Mg₂Pd₂Al (I4/mmm, No. 139) was studied in r2SCAN meta-GGA, where its density equals 5.82 g/cm³, its energy above competing phases equals 40 meV/atom, its cohesive energy equals 3.73 eV/atom and its states at Fermi level equals 0.33 per eV per atom.
CsBaI₃ (Pnma, No. 62) was studied in an estimate of Ce³⁺'s light (r²SCAN+U ΔSCF and a learned potential's force constants, scaled to measurement), where its estimated energy of Ce³⁺'s 5d-4f emission equals 3.19 eV.
Within r²SCAN+rVV10, a KSiF₅(0 0 1) slab (Cm, No. 8) is found to have a surface energy of 0.05 J/m².
The (010) surface of CsBeAl2SbTe3 (C2221) was studied in r²SCAN+rVV10, where its semilocal ionisation energy equals 1.30 eV and its semilocal electron affinity equals -0.25 eV.
Within HSE06 hybrid DFT, Ba₂Sr₂GeTe₂ (I-4, No. 82) is found to have a computed band gap of 1.25 eV.
Within r2SCAN meta-GGA, CsPt5Ga8 (P-3m1) is found to have a formation energy of -0.54 eV per atom.
Li₂ZnOsO₆ (R3, No. 146) was studied in r²SCAN+rVV10, where its density equals 6.24 g/cm³, its energy above competing phases equals 26 meV/atom and its cohesive energy equals 4.58 eV/atom.
RbAuO (I4/mmm, No. 139) was studied in r2SCAN meta-GGA, where its density equals 6.86 g/cm³, its energy above competing phases equals -78 meV/atom and its cohesive energy equals 3.27 eV/atom.
Th₃Pd₂₀Ge₆ (Fm-3m, No. 225) was studied in DFT (PBEsol), where its volume equals 16.5 Å³ per atom.
Within r2SCAN meta-GGA, Ac₆AsS₅ (P6₃/mmc, No. 194) is found to have a computed band gap of 0.00 eV.
a cubic pyrochlore calcium pyrotantalate(1 0 0) slab was studied in r2SCAN meta-GGA, where its surface energy equals 1.66 J/m².
CoAlF6 (Fm-3m) was studied in r2SCAN meta-GGA, where its largest atomic moment equals 3.13 μB and its magnetisation equals 0.00 T.
The (100) surface of CuZnGaO2(SO4) (Cc) was studied in r2SCAN meta-GGA (remark: may be polar), where its surface energy equals 0.35 J/m².
Within the study of doping limits (r²SCAN, against HSE06's band edges), Mg₂W₃O₈ (P6₃mc, No. 186) is found to have a p-type doping limit above the valence-band top of 0.18 eV and a n-type doping limit below the conduction-band bottom of 0.12 eV.
Ba₂GaTaO₆ (Fm-3m, No. 225) was studied in PBE0, where its volume equals 13.0 Å³ per atom.
scheelite-type lutetium orthovanadate was studied in r2SCAN meta-GGA, where its depth of the self-trapped electron's level equals 1.23 eV and its electron self-trapping energy equals 0.45 eV.